First-principles data

Formula, Space group, expt., Method, Result
C24H12, P21/c, "formation enthalpy = 146.5 kJ/mol, or 0.04218 eV/atom (298.15 K, micro-combustion calorimetry)", r2SCAN+rVV10, energy of formation 0.01 eV per atom
AgHg2AlTe4, I-42m, -, HSE06 hybrid DFT, computed least direct gap 0.97 eV; computed band gap with spin-orbit coupling 0.70 eV; computed least direct gap with spin-orbit coupling 0.70 eV
NH4Sm(C2O4)(SO4)·H2O, P21/c, -, r2SCAN+rVV10, hole mass (at 8° from a) 9.8 m_e; hole mass (along b) 26 m_e; hole mass (at 8° from the normal to the ab plane) 49 m_e
CsLiTcBr6, P312, -, r2SCAN+rVV10, mean Bader charge (Cs) 0.88 e; mean Bader charge (Li) 0.91 e; mean Bader charge (Tc) 1.45 e; mean Bader charge (Br) -0.54 e
ordered YTe0.75Se0.25, R-3m, -, r2SCAN+rVV10, mean Bader charge (Y) 1.63 e; mean Bader charge (Te) -1.58 e; mean Bader charge (Se) -1.79 e
YFe2C2, I4/mmm, -, r2SCAN meta-GGA, energy of formation -0.07 eV per atom
Rb2LaPuSe4, P2/m, -, r2SCAN+rVV10, "electrons per atom (filled shells, Pu 5f) 5.3; band centre from the valence band top (filled shells, Pu 5f) -0.65 eV; electrons per atom (filled shells, Se 4p) 4.8; band centre from the valence band top (filled shells, Se 4p) -2.20 eV"
Au(SeH)Se, C2/m, -, r2SCAN+rVV10, interband onset 1.04 eV; sunlight absorbed by an opaque piece 61 %; daylight through a 10 nm film 32 %; width of hyperbolic range 0.00 eV; mean interband ε2 from 800 to 2500 nm 2.6